First-principles data

Task: estimate the r2SCAN+rVV10, at 300 K with vibrations result for monoclinic intermetallic BaNi2 in P21/m, monoclinic.
Answer: phonon-corrected volume V at 300 K from the r2SCAN meta-GGA 27.85 Å^3/atom

Q: What does r2SCAN, at 300 K with vibrations give for BeGa2O4 in Pnma?
A: The phonon-corrected volume V at 300 K from the r2SCAN meta-GGA is 9.12 Å^3/atom.

As measured, PdTe (P63/mmc) has a volume of 21.17 Å³/atom (diffraction).
Q: What does r2SCAN, at 300 K with vibrations give for kotulskite (palladium monotelluride) in P63/mmc, hexagonal?
A: The phonon-corrected volume V at 300 K from the r2SCAN meta-GGA is 22.04 Å^3/atom.

As measured, TiO (Fm-3m) has a volume of 9.89 Å³/atom (diffraction).
Task: estimate the r2SCAN, at 300 K with vibrations result for epsilon-titanium monoxide.
Answer: phonon-corrected volume V at 300 K from the r2SCAN meta-GGA 10.37 Å^3/atom

Experiment gives Mg2SiO4 (Fd-3m) a volume of 9.36 Å³/atom (diffraction).
Task: estimate the r2SCAN, at 300 K with vibrations result for ringwoodite (magnesium orthosilicate).
Answer: phonon-corrected volume V at 300 K from the r2SCAN meta-GGA 9.47 Å^3/atom

Q: What does r2SCAN, at 300 K with vibrations give for tetragonal sodium azide in I4/mcm, tetragonal?
A: The phonon-corrected volume V at 300 K from the r2SCAN meta-GGA is 13.10 Å^3/atom.

Q: What does r2SCAN+rVV10, at 300 K with vibrations give for trigonal Rb2Ba2Mg7Ga4F24 in P-3m1, trigonal?
A: The phonon-corrected volume V at 300 K from the r2SCAN meta-GGA is 14.39 Å^3/atom.

Q: What does r2SCAN, at 300 K with vibrations give for Ti5B6 in Cmmm?
A: The phonon-corrected volume V at 300 K from the r2SCAN meta-GGA is 10.11 Å^3/atom.

Task: estimate the r2SCAN, at 300 K with vibrations result for tetragonal zinc metaborate in I-4, tetragonal.
Answer: phonon-corrected volume V at 300 K from the r2SCAN meta-GGA 8.39 Å^3/atom

Measurements on Bi2O3 (P-421c) find a volume of 16.91 Å³/atom (diffraction).
Q: What does r2SCAN+rVV10, at 300 K with vibrations give for Bi2O3 in Fd-3m?
A: The phonon-corrected volume V at 300 K from the r2SCAN meta-GGA is 17.71 Å^3/atom.

When IrO2 (P42/mnm) is measured, the volume is 10.68 Å³/atom (diffraction).
Q: What does r2SCAN, at 300 K with vibrations give for pyrite iridium oxide?
A: The phonon-corrected volume V at 300 K from the r2SCAN meta-GGA is 9.79 Å^3/atom.

Task: estimate the r2SCAN, at 300 K with vibrations result for cubic ordered Mg0.5Zn0.5Cu in Fm-3m, cubic.
Answer: phonon-corrected volume V at 300 K from the r2SCAN meta-GGA 13.82 Å^3/atom

In experiments on La2WO6 (Pmn21), the volume is 15.04 Å³/atom (298 K, diffraction).
Task: estimate the r2SCAN, at 300 K with vibrations result for alpha-La2WO6.
Answer: phonon-corrected volume V at 300 K from the r2SCAN meta-GGA 15.23 Å^3/atom

Q: What does r2SCAN, at 300 K with vibrations give for trigonal intermetallic RuRh3Be16Al4 in P3m1, trigonal?
A: The phonon-corrected volume V at 300 K from the r2SCAN meta-GGA is 9.59 Å^3/atom.

In the lab, LaC2 (I4/mmm) shows a volume of 16.95 Å³/atom (diffraction).
Task: estimate the r2SCAN, at 300 K with vibrations result for α-lanthanum dicarbide.
Answer: phonon-corrected volume V at 300 K from the r2SCAN meta-GGA 17.33 Å^3/atom

Q: What does r2SCAN, at 300 K with vibrations give for CrNiAl2 in P4/mmm?
A: The phonon-corrected volume V at 300 K from the r2SCAN meta-GGA is 13.39 Å^3/atom.